Calculated properties

MgFeO2 (Pmmm) was studied in DFT (PBE), where its V/N equals 9.8 Å³/atom.
Within r2SCAN meta-GGA, AlIn (Pm-3m) is found to have a V/N of 21.7 Å³/atom.
In the lab, unstrained Si3N4 (P63/m) shows a volume of 10.39 Å³/atom (150 K, diffraction). γ-Si3N4 (Fd-3m) (+0.8% biaxial strain in the (001) plane) was studied in GFN1-xTB (tight binding), where its V/N equals 9.1 Å³/atom.
CrB-type HfAl (Cmcm) was studied in PET-OMAD-S (machine-learned potential), where its V/N equals 18.5 Å³/atom.
TiZr2NbSi4 (Pmm2) was studied in DFT (PBEsol), where its V/N equals 16.5 Å³/atom.
Pb2SeTe (P3m1) was studied in r2SCAN meta-GGA, where its V/N equals 40.1 Å³/atom.
SnGe (Imm2) (+2.4% axial strain in the [010] direction) was studied in r2SCAN meta-GGA, where its V/N equals 29.2 Å³/atom.
Measurements on Au (P63/mmc) find a volume of 17.77 Å³/atom (diffraction). 2H-gold was studied in DFT (PBE), where its V/N equals 18.4 Å³/atom.